Simulation summary

| Crystal | Theory | Volume [Å3/atom] | measured |
|---|---|---|---|
| NaCl-type yttrium monosulphide | PBEsol | 20 | volume 20.65 Å³/atom (diffraction) |